Crystal	Symmetry	Case	measured	Theory	Remark	Volume [Å³ per atom]
V3Pb	Cmcm	-	V3Pb (Pm-3n): volume 15.04 Å³/atom (diffraction)	r²SCAN	-	16.0
Cs2Na2HgAs2	R-3m	-	-	LDA	-	34.6
ZrSnSSe₃	P3m1, trigonal	at 1.5 GPa	-	r2SCAN+rVV10	-	24.2
Ag₃Co₄Si₄	I-43m, cubic	-	-	MACE-MPA-0 (machine-learned potential)	-	14.7
BaNiRhGe₂	I-4m2, tetragonal	-	-	TPSS	-	20.3
ZrNbAl₄	P6/mmm, hexagonal	-	-	mBEEF	-	16.9
Ca3MnC4	C2/m	-	-	r²SCAN	-	15.8
MgScCuZn	F-43m, cubic	-	-	LDA	-	15.7
rock-salt MgSe	Fm-3m	-	-	r²SCAN	-	20.4
CoMo₃	Immm, orthorhombic	-	-	r2SCAN+rVV10	-	14.6
TiCoNiAl	F-43m, cubic	-	-	PBEsol	-	12.2
BaMn2BiAs	I4mm	-	-	SevenNet-0 (machine-learned potential)	not the ground state	23.8